First-principles data

Calculations on TbScO3 [Pnma] with r2SCAN+D3 (remark: 4f levels left out) yield a calculated Eg of 5.09 eV. As measured, TbScO3 (Pnma) has an optical gap of 5.61 eV (extrapolated as a direct edge, at an unstated temperature, by spectroscopic ellipsometry, on a film). With LAK, we obtain for Bi₂O₅Sr₂ [Pnma, no. 62] (r²SCAN-relaxed geometry) a calculated Eg of 2.70 eV. With HSEsol, we obtain for RbFeMo2O8 [P-3m1] a calculated Eg of 3.88 eV. With HSE06+D3, we obtain for cesium bismuth telluride [C2/m, no. 12] a calculated Eg of 0.64 eV. Measurements on it find a band gap of 0.1 eV (approximate value). Calculations on Ag3PO4 [P-43n] (on the r2SCAN structure) with r2SCAN with spin-orbit coupling yield a calculated Eg of 0.58 eV. With PBE+U, we obtain for olivine lithium iron phosphate a calculated Eg of 3.45 eV. With PBE0, we obtain for TlPbI3 [Cmcm] (on the r2SCAN+rVV10 structure) a calculated Eg of 3.39 eV. When it is measured, the band gap is 2.25 eV (single crystal). Calculations on manganese phosphorus triselenide [R3̄, no. 148] (geometry: r2SCAN-rVV10) with PBE0 yield a calculated Eg of 3.13 eV. Measurements on it find an optical gap of 2.5 eV. Calculations on hexaindium heptasulfide [P2₁/m, no. 11] (r²SCAN-relaxed geometry) with HSE06 with spin-orbit coupling yield a calculated Eg of 0.81 eV. Measurements on it find a band gap of 0.64 eV (single crystal, electrical conductivity and Hall coefficient against temperature). With HSE06+D3, we obtain for Ho-211 (BaCuHo₂O₅) (remark: 4f levels left out) a calculated Eg of 3.80 eV. With r2SCANh, we obtain for cesium antimony bromide [P3̄m1, no. 164] (geometry: r2SCAN-rVV10) a calculated Eg of 2.47 eV. Measurements on it find an optical gap of 2.52 eV (powder, absorption edge). With HSE06, we obtain for lead sesquioxide [P2₁/c, no. 14] (r²SCAN-relaxed geometry) a calculated Eg of 1.99 eV. With PBE0, we obtain for EuKPSe₄ [P2₁/m, no. 11] a calculated Eg of 2.58 eV. Experiment gives EuKPSe4 (P21/m) a band gap of 1.88 eV. Calculations on sodium bromate [P2₁3, no. 198] with LDA yield a calculated Eg of 4.44 eV. In experiments on it, the optical gap is 4.85 eV (single crystal, fundamental absorption, indirect transitions, optical absorption). With rev-vdW-DF2, we obtain for alpha-cesium chloride [Pm3̄m, no. 221] a calculated Eg of 5.23 eV. In experiments on it, the band gap is 8.3 eV (CsCl type, mostly low-temperature values). Calculations on bismuth copper oxyselenide [P4/nmm, no. 129] (r²SCAN-relaxed geometry) with HISS yield a calculated Eg of 1.47 eV. Measurements on it find a band gap of 0.82 eV (ZrSiCuAs type). With B3LYP, we obtain for Ba₃GeS₅ [Pnma, no. 62] a calculated Eg of 3.48 eV. Measurements on it find a band gap of 3.0 eV (orthorhombic, single crystal). Calculations on Cd₂Sb₂Sr [P3̄m1, no. 164] with vdW-DF3-opt2 yield a calculated Eg of 0.00 eV. With an optimally tuned hybrid with spin-orbit coupling, we obtain for cubic BAs [F-43m] (on the r2SCAN structure) a calculated Eg of 1.87 eV. Experimentally, it has a band gap of 1.83 eV (zincblende, single crystal, UV-Vis transmission). Calculations on gamma-CuI [F-43m] with PBE0 yield a calculated Eg of 3.27 eV. Experiment gives it a band gap of 3.1 eV (γ, direct). Calculations on BiErO₉W₂ [Pnma, no. 62] with HSE06, corrected for spin-orbit coupling (remark: 4f levels left out) yield a calculated Eg of 4.17 eV. With vdW-DF3-opt2, we obtain for Al₂Mn₃O₁₂Si₃ garnet a calculated Eg of 2.37 eV. Calculations on B₆Na₃O₁₃V [P2₁2₁2₁, no. 19] (r²SCAN-relaxed geometry) with DD-r2SCANH yield a calculated Eg of 7.49 eV. With HSE06+D3, we obtain for aragonite-type barium carbonate a calculated Eg of 6.33 eV.